Calculated properties

We ran PBEsol+DMFT at 600 K, paramagnetic on Ge2O6V (space group C2/c) and found that its largest unscreened (instantaneous) local moment along one axis within DMFT is 1.52 μB, its largest long-lived local moment along one axis in paramagnetic DMFT is 0.99 μB and its PM-phase electronic gap within DMFT is 0.46 eV.
When Bi2Pb5S8 (space group Cmcm) is calculated with r2SCAN+rVV10, the crystal density is 7.26 g/cm3, the energy above the convex hull of competing phases is 14 meV/atom and the cohesive energy is 3.58 eV per atom.
When EuIr2Si2 (space group I4/mmm) is calculated with r2SCAN (remark: the magnetic order is undecided), the total magnetic moment per atom is 0.0 μ_B/atom.
We ran r2SCAN on Fe14GaTi (space group Cmmm) and found that its maximum local moment m_max is 2.82 μB, its μ0M is 2.07 T and its absolute spin polarisation at the Fermi level is 28 %.
We ran r2SCAN on the (1 2 1) surface of Ag3NaO2 (space group Ibam) and found that its E_surf is 0.8 J/m^2.
When GeMnY (space group Pnma) is calculated with r2SCAN, the maximum local moment m_max is 3.84 μB, the μ0M is 0.00 T, the absolute spin polarisation at the Fermi level is 0.00 % and the min(E_non-FM) − EFM is -75 meV per magnetic atom.
We ran derived from r2SCAN and from diffusion Monte Carlo on cohesion (with LDA's fixed nodes) on B2C2Mg (space group Pnnm) and found that its DMC atomization energy per unit volume is 0.649 eV/Å³.
We ran HSE06 on Be2MgTe3 (space group Cmc21) and found that its calculated E_gap is 3.2 eV.
We ran r2SCAN on scheelite-type KO4Tc and found that its bulk modulus is 25 GPa.
We ran r2SCAN+U on KGe2V3O9 (space group P63/mmc) and found that its bulk modulus is 105 GPa.
When zinc-blende GaN (space group F-43m) is calculated with r2SCAN+rVV10, the total magnetic moment per atom is 0.0 μ_B/atom.
When AgInTe2 (space group I-42d) is calculated with r2SCAN+rVV10, the crystal density is 5.93 g/cm3, the energy above the convex hull of competing phases is -20 meV/atom and the cohesive energy is 3.03 eV per atom. As measured, it has a density of 6.12 g/cm³ (chalcopyrite, X-ray) and a cohesive energy of 2.68 eV per atom (heat of atomization).
When Bi2MnZr6 (space group P-62m) is calculated with r2SCAN, the maximum local moment m_max is 3.02 μB, the μ0M is 0.00 T, the absolute spin polarisation at the Fermi level is 0.00 % and the min(E_non-FM) − EFM is -15 meV per magnetic atom.
We ran r2SCAN on AgRh5Zn6 (space group Immm) and found that its total magnetic moment per atom is 0.0 μ_B/atom.
When InPd5Si (space group P4/mmm) is calculated with r2SCAN, the cell volume per atom is 16 A^3/atom.
When the (1 0 0) surface of La2O4Sr (space group Fd-3m) (different surface termination) is calculated with r2SCAN (remark: may be polar), the E_surf is 1.1 J/m^2.
When CdCoGd4 (space group F-43m) is calculated with r2SCAN, the crystal density is 8.43 g/cm3, the energy above the convex hull of competing phases is -5 meV/atom, the cohesive energy is 3.81 eV per atom and the N(EF) is 0.66 per eV per atom.
When t-HfO2 is calculated with HSE06, the calculated smallest direct band-gap energy Eg,dir is 6.44 eV. Experimentally, HfO2 (monoclinic, P21/c) has a smallest direct gap of 5.61 eV (powder, 300 K, diffuse reflectance).
We ran the RPA on the bulk modulus (on PBEsol's orbitals) on Na3Sn (space group I4/mmm) and found that its bulk modulus K calculated within the RPA is 19.4 GPa.
When Ag4Se2Te (space group C2/m) is calculated with r2SCAN, the modulus of rigidity (G) is 12 GPa and the Young's modulus E is 32 GPa.
We ran HSE06 on 2H-MoSe2 and found that its calculated smallest direct band-gap energy Eg,dir is 1.82 eV. Experimentally, it has a smallest direct gap of 1.69 eV (2H, single crystal, 77 K, A exciton series limit, E perpendicular to c, exciton absorption series).
When ClLa2N (space group R-3m) is calculated with r2SCAN, the crystal density is 6.17 g/cm3, the energy above the convex hull of competing phases is -36 meV/atom, the cohesive energy is 5.34 eV per atom and the N(EF) is 0.26 per eV per atom.
When Na2Mg(SO4)2 (space group P-3) is calculated with r2SCAN, the heat of formation is -2.0 eV per atom.
We ran DFT (HSE06) on murdochite-type MnNi6O8 and found that its energy gap Eg of the HSE06 starting point for one-shot GW is 3.44 eV.